First-principles data

With HSE, we obtain for Br₈Ga₂Pb (C2/m, monoclinic) a calculated least direct gap of 4.21 eV.

Calculations on cubic CsClO4 (F-43m) with HSE yield a calculated least direct gap of 7.26 eV, a density of 2.96 g/cm³ and an energy above competing phases of 65 meV/atom. In experiments on CsClO4 (Pnma), the density is 3.33 g/cm³ (277 K).

With HSEsol, we obtain for AsKSn (R3m, rhombohedral) a calculated least direct gap of 0.99 eV and a density of 4.19 g/cm³.

Calculations on NaAlGeO4 (Pnma) with r²SCAN yield a calculated least direct gap of 3.89 eV.

With HSE, we obtain for F₆LuSc (Fm3̄m, cubic) a calculated least direct gap of 9.45 eV.

With r2SCAN+U, we obtain for Mo₂NiO₆ (C2/m, monoclinic) a calculated least direct gap of 1.73 eV.

With HSE, we obtain for Li5CuO3 (Cmme) a calculated least direct gap of 3.30 eV.

Calculations on tantalum oxynitride (TaON) (I4₁md, tetragonal) with HSE yield a calculated least direct gap of 3.07 eV, a density of 8.96 g/cm³ and an energy above competing phases of 67 meV/atom. When TaON (C2/m) is measured, the smallest direct gap is 2.59 eV (powder, optical).